DFT results

compound; space group; case; theory; cell volume per atom [Å³ per atom]; expt.
VZrN2; P3m1, trigonal; -; PBEsol; 10.1; -
InPd3; Pm-3m, cubic; -; SCAN+rVV10; 15.7; -
post-aragonite CaCO3; -; -; r2SCAN; 10.6; CaCO3 (R-3c): volume 12.27 Å³/atom (diffraction)
Mn2Rh3Ge; P-3m1; at 9 GPa; r2SCAN; 13.2; -
Al7Pt5; Amm2, orthorhombic; -; HSE06; 15.0; -
Cu2LaCaSi4; Amm2, orthorhombic; -; r2SCAN; 18.2; -
O3-NiNaO2; R-3m, rhombohedral; -; CHGNet 0.3.0 (machine-learned potential); 10.3; NiNaO2 (C2/m): volume 9.98 Å³/atom (diffraction)
CaTiPb2O6; F-43m; -; SevenNet-l3i5 (machine-learned potential); 13.8; -